Computed values

When half-Heusler HfCoSb is calculated with RPBE, the bulk elastic modulus is 132 GPa.

We ran LAK on spinel ZnCr₂S₄ (space group Fd3̄m) and found that its formation energy from the elements is -1.1 eV atom⁻¹.

When omeiite (OsAs2) (space group Pnnm) (on the r2SCAN structure) is calculated with B3LYP, the calculated direct gap E_g^dir is 1.97 eV.

When La₂Zr₂O₇ pyrochlore is calculated with HSE, the calculated direct gap E_g^dir is 5.65 eV.

When L12 TmIn₃ is calculated with B3LYP, the lattice constant a is 4.666 Å. As measured, it has a = 4.549 Å (diffraction).

We ran MS2 on ThO₂ (space group Fm3̄m) and found that its average volume per atom is 14 Å3/atom. Measurements on it find a volume of 14.57 Å³/atom (diffraction).

We ran vdW-DF2 on CsCl-type NiGa and found that its lattice constant a is 3.019 Å. In the lab, NiGa (Pm-3m) shows a = 2.887 Å.

When trigonal Te (space group P3₁21) is calculated with revPBE, the average volume per atom is 38 Å3/atom. When Te (P3121) is measured, the volume is 33.94 Å³/atom (diffraction).

We ran vdW-DF3-opt2 on cubic CoO (space group Fm3̄m) (remark: the same as without the splitting, since it is a metal in vdW-DF3-opt2) and found that its highest vibrational frequency at Γ including longitudinal-transverse optical splitting is 374 cm⁻¹. Experimentally, it has a zone-centre LO phonon of 552 cm⁻¹ (rock-salt, 298 K, IR reflectance).

When MnI2 (space group P-3m1) is calculated with HSE06, corrected for spin-orbit coupling, the calculated electronic band gap is 3.6 eV. When MnI2 (P-3m1) is measured, the band gap is 4.4 eV (film, 1 layer, scanning tunnelling microscopy and spectroscopy).

We ran GGA-PBE on α-Ca and found that its magnetic moment per atom is 0.0 Bohr magnetons per atom.

When CuSiO₃·H₂O dioptase is calculated with r2SCAN+D3, the G_iso is 43.8 GPa, the aggregate Young's modulus is 115 GPa, the Poisson's ratio of a randomly oriented polycrystal is 0.310, the C11 is 162 GPa, the C12 is 76.1 GPa and the C13 is 63.6 GPa.